Simulation summary

## FeNiO2 (C2/m, no. 12), -1% biaxial strain in the (100) plane
MACE-MPA-0 (machine-learned potential) results
average volume per atom: 10 Å^3/atom

## HfTa2 (Fd-3m, no. 227)
GGA-PBEsol results
average volume per atom: 19 Å^3/atom

## OsFe2Pt (P4/mmm, no. 123)
SevenNet-l3i5 (machine-learned potential) results
remark: doubtful: it relaxed to a cell whose proportions differ from the given one's by over 8%
average volume per atom: 13 Å^3/atom

## Zn3As2 (Pn-3m)
GGA-PBEsol results
average volume per atom: 20 Å^3/atom
measured: volume 19.61 Å³/atom (diffraction)

## Hf2SnSiO8 (I-4m2)
r²SCAN+D3(BJ)-ATM results
average volume per atom: 12 Å^3/atom

## WSeTe (P-6m2, no. 187)
rev-vdW-DF2 results
average volume per atom: 23 Å^3/atom

## InGaAl2P4 (Cm, no. 8)
GFN1-xTB (tight binding) results
average volume per atom: 23 Å^3/atom

## ordered Sc0.75Ga0.25N (P4/mmm, no. 123)
r²SCAN results
average volume per atom: 11 Å^3/atom